DFT results

Cd5ZnS2Se4 (space group P3m1); PBE0@PBE; computed minimum direct band gap 2.263 eV
ordered Zn<sub>0.5</sub>Hg<sub>0.5</sub>Se (space group P-4m2); PBE (remark: doubtful); G<sub>VRH</sub> 18.59 GPa; Young's modulus (Voigt–Reuss–Hill average) 49.54 GPa; elastic constant C<sub>11</sub> 77.67 GPa; elastic constant C<sub>12</sub> 27.24 GPa; elastic constant C<sub>13</sub> 41.88 GPa; elastic constant C<sub>33</sub> 66.18 GPa
Ga<sub>2</sub>Al<sub>6</sub>P<sub>7</sub>N (space group Cm); PET-OMat-S+D3(BJ) (machine-learned potential); atomic volume 18.7 A^3/atom
zircon-type ScPO4 (space group I41/amd); r2SCAN; computed minimum direct band gap 5.551 eV
Al<sub>5</sub>InP<sub>6</sub> (space group Pmm2); PBEsol (remark: doubtful); total (electronic + ionic) dielectric constant 11.0
ordered In<sub>0.5</sub>Ga<sub>0.25</sub>Al<sub>0.25</sub>Sb (space group Pmm2), ε<sub>biax</sub> = +2% in the (001) plane, all other strains zero; PBEsol; average nearest-neighbor distance 2.744 Å; shortest bond length from In to its first coordination sphere 2.835 Å; maximum first-shell In–neighbour separation r<sub>max</sub> 2.838 Å
ordered MnS<sub>0.5</sub>Se<sub>0.5</sub> (space group P4mm), +0.5% isotropic strain within the (001) plane; rVV10; total magnetic moment per atom 0.00 μB/atom
La<sub>2</sub>CaS<sub>4</sub> (space group I-42d), -1% isotropic strain within the (001) plane; PBEsol; hole conductivity effective mass (directional harmonic mean) 0.792 m_0; strain energy 2.204 meV/atom; average of the two in-plane principal stresses (tension taken as positive) -1.601 GPa
SnO2 (space group Fd-3m); PBEsol+U; computed band gap 1.51 eV [measured: SnO2 (phase not stated): band gap = 3.6 eV (macroscopic bulk)]
GeSi<sub>2</sub>C<sub>2</sub> (space group R3m); rev-vdW-DF2; heat of formation 0.62 eV atom⁻¹
Fe2TiO4 (space group Fd-3m); PBEsol; atomic volume 10.6 A^3/atom [measured: volume = 11.14 Å³/atom (diffraction)]
orthorhombic BiNbTe4 (space group Imma, No. 74), +1% biaxial strain in the (010) plane; r2SCAN; maximum first-shell Te–neighbour separation r<sub>max</sub> 3.409 Å; strain along the (010) plane normal -1.149 %